Calculations on antifluorite lithium oxide with DFT-PBEsol yield a calculated energy gap of 4.82 eV. As measured, Li2O (Fm-3m) has an optical gap of 6.6 eV (optical absorption).

Calculations on MgTlH$_{3}$ in Pm$\bar{3}$m, cubic (+3% (110) biaxial strain) with DFT-PBE yield an average volume per atom of 13.8 Å³/atom.